According to WC, willemite-II Si3N4 (at 12 GPa) (remark: without LO-TO splitting) has an ω_max(Γ) of 972 cm⁻¹. Experimentally, Si3N4 (P63/m) at ambient pressure has a highest zone-centre phonon of 1047 cm⁻¹ (Raman).
According to PBE, EuAg5 [P6/mmm] (+1% biaxial strain in the (0001) plane) has a calculated energy band gap of 0.00 eV.
At the PBE level, TaSi2CGe2 [Cm, no. 8] shows a volume of 17.5 Å³/atom.
According to r2SCAN, MgS [F-43m, no. 216] (+0.75% [111] uniaxial strain) has an energy difference ΔE with respect to the unstrained lattice of 0.272 meV atom⁻¹ and a stress along the uniaxial loading direction (positive for tension) of 0.617 GPa.
At the PET-MAD-S 1.6 (machine-learned potential) level, Al4N3P [Pm, no. 6] (remark: without LO-TO splitting) shows an ω_max(Γ) of 733 cm⁻¹.
According to HSE06@PBE, K3As [Fm-3m] (+2% biaxial strain in the (110) plane) has a calculated smallest direct gap of 1.184 eV.
At the PBE level, Mn2FeCo [Pmmm, no. 47] ((001) in-plane biaxial strain of +1.5%, no out-of-plane cell relaxation) shows a density of states within about 0.2 eV of the Fermi energy of 1.225 states/eV per atom, an average Fermi velocity of 2.199 10⁵ m/s, a spin polarization near the Fermi level of 52.27 % and a largest single-site spin moment (m_max) of 2.302 Bohr magnetons.
At the LDA level, Sn6C5Ge [P3m1] (at 2 GPa) shows a volume of 16.9 Å³/atom.
According to PBE+U, Rb2LiCo3F12 [C2/m, no. 12] has a largest single-site spin moment (m_max) of 3.260 Bohr magnetons.
According to PBE+D3(BJ), SnSiS2Se2 [P2/m] has a volume of 22.1 Å³/atom.
According to MACE-MPA-0 (machine-learned potential), PtCo2NiB4 [Pm, no. 6] has a G_VRH of 68.56 GPa, a Young's modulus (Voigt–Reuss–Hill average) of 190.1 GPa, a Poisson's ratio (Hill) of 0.387, a longitudinal sound speed in the polycrystalline material of 6.106 km s⁻¹, a transverse sound velocity v_t of the polycrystalline aggregate of 2.627 km s⁻¹ and a Θ_D (elastic) of 430.2 K.
At the SevenNet-l3i5 (machine-learned potential) level, Zr5Al2C3 [R-3m, no. 166] shows an elastic stiffness c44 of 75.05 GPa.
At the PBEsol level, MoGaAs [I4mm] (-0.8% biaxial strain in the (110) plane) shows a density of states within about 0.2 eV of the Fermi energy of 0.217 states/eV per atom, an average Fermi velocity of 3.570 10⁵ m/s, an energy difference ΔE with respect to the unstrained lattice of 2.399 meV atom⁻¹ and a direction-averaged in-plane stress σ_ip (positive for tension) of -3.305 GPa.
At the PBEsol level, In2Ga5P7 [R3m, no. 160] shows a formation enthalpy of -0.32 eV per atom.
According to LDA, WMoGe2Si2 [Amm2, no. 38] (+2% isotropic strain within the (001) plane) (remark: doubtful) has a density of states within about 0.2 eV of the Fermi energy of 0.133 states/eV per atom.
According to PBEsol, 4H-SiC [P63mc] has an effective mass of electrons of 0.35 m_0. In experiments on it, the electron mass is 0.4 m_e (4H, per valley with 3 valleys, used for Richardson constant on (0001)).